Calculated properties

* C2H14F4O5TeZr (space group P-1, no. 2): rVV10 cell volume per atom 10.0 Å3/atom
* TaNbAu8Ag2 (space group P4/mmm, no. 123), uniaxial strain ∥ [001]: -0.75%: PET-OMat-S (machine-learned potential) cell volume per atom 17.8 Å3/atom
* Sr4CaCd (space group P4/mmm, no. 123): HSE06 hybrid DFT cell volume per atom 46.9 Å3/atom
* MgMnF6 (space group P312, no. 149): AM05 cell volume per atom 11.1 Å3/atom
* AgPtCuAl5 (space group P4mm, no. 99): SevenNet-l3i5 (machine-learned potential) cell volume per atom 15.3 Å3/atom
* Nb6Mg3Ag (space group Amm2, no. 38): r2SCAN+SOC cell volume per atom 18.9 Å3/atom
* ZrScTi2Ni8Al4 (space group I4/mmm): PET-OMat-S (machine-learned potential) cell volume per atom 13.4 Å3/atom
* KIrTe2 (space group P-3m1): SevenNet-0 (machine-learned potential) cell volume per atom 29.3 Å3/atom
* K3Na2AuO2Te (space group P-4m2), +1% biaxial strain in the (001) plane: DFT-LDA cell volume per atom 25.2 Å3/atom
* Ag2Cu4Pt (space group Imm2, no. 44), uniaxial strain ∥ [100]: +3.6%: DFT (PBEsol) cell volume per atom 13.5 Å3/atom
* Cu5Al6 (space group Immm, no. 71): HSE06 hybrid DFT cell volume per atom 13.9 Å3/atom
* C14H24Ge2 (space group C2/m, no. 12), at p = 2 GPa: PET-MAD-S 1.6+D3(BJ) (machine-learned potential) cell volume per atom 8.6 Å3/atom
* Ca2CrP3 (space group P-1), -1% biaxial strain in the (001) plane: r2SCAN meta-GGA cell volume per atom 20.2 Å3/atom
* MgHg3S4 (space group R3m, no. 160), biaxially strained by +2.4% in the (0001) plane: MACE-MPA-0+D3(BJ) (machine-learned potential) cell volume per atom 25.8 Å3/atom
* BaRh2Sn (space group P63/mmc, no. 194), biaxially strained by -3% in the (10-10) plane: r2SCAN meta-GGA cell volume per atom 24.3 Å3/atom
* CdZn3S3Se (space group R3m): DFT (PBEsol) cell volume per atom 17.4 Å3/atom
* La2Rh4CoAs3 (space group P-4m2, no. 115): MACE-MPA-0 (machine-learned potential) cell volume per atom 18.3 Å3/atom
* NiBiNO (space group P4/nmm, no. 129), at p = 12 GPa: r2SCAN meta-GGA cell volume per atom 12.3 Å3/atom
* Cu2CaGeTe4 (space group I-42m): DFT (PBEsol) cell volume per atom 29.6 Å3/atom
* 211 MAX phase V2AlC, biaxially strained by +2.25% in the (10-10) plane: DFT (PBEsol) cell volume per atom 12.1 Å3/atom
* AuPAs (space group P213): r2SCAN meta-GGA cell volume per atom 19.0 Å3/atom
* HfZrAg8 (space group C2/m, no. 12): HSE06 hybrid DFT cell volume per atom 18.4 Å3/atom
* Ni6Cu5Al (space group Immm, no. 71), uniaxial strain ∥ [010]: +2%: r2SCAN meta-GGA cell volume per atom 11.0 Å3/atom
* Ga4Al4Se7S (space group P3m1, no. 156), biaxially strained by +1.5% in the (0001) plane: rVV10 cell volume per atom 25.8 Å3/atom
* V3CoNi3Si5 (space group R3m, no. 160): MACE-MPA-0 (machine-learned potential) cell volume per atom 13.5 Å3/atom
* Y2ScInAs4 (space group I-4m2, no. 119): PET-MAD-S 1.6 (machine-learned potential) cell volume per atom 23.5 Å3/atom
* Ca2Cr2O5 (space group P4/mmm, no. 123): r2SCAN meta-GGA (remark: not the ground state) cell volume per atom 11.8 Å3/atom
* BaMgBiF (space group P4/nmm, no. 129): PET-MAD-S 1.6 (machine-learned potential) cell volume per atom 27.0 Å3/atom
* wurtzite CdS (space group P63mc, no. 186), uniaxial strain ∥ [1-100]: -0.5%: PET-OMAD-S (machine-learned potential) cell volume per atom 24.7 Å3/atom [experiment: unstrained CdS (P63mc): volume = 25.12 Å³/atom (diffraction)]
* SO2Cl2 (space group Fdd2, no. 43): r2SCAN+D3(BJ) (remark: doubtful: it relaxed to a cell whose proportions differ from the given one's by over 8%) cell volume per atom 20.7 Å3/atom
* Zr4ZnC2Bi (space group P-6m2, no. 187), biaxially strained by +1% in the (10-10) plane: DFT (PBEsol) cell volume per atom 17.5 Å3/atom
* SnAg2SbBi2 (space group Cm, no. 8): BEEF-vdW cell volume per atom 29.3 Å3/atom